DFT (r2SCAN) predicts that AlCr5S8 (F-43m, no. 216) has a volume of 18 Å³/atom.
Experiment gives TiN (Fm-3m) a volume of 9.49 Å³/atom (diffraction). DFT (r2SCAN) gives rock salt TiN a volume of 9 Å³/atom.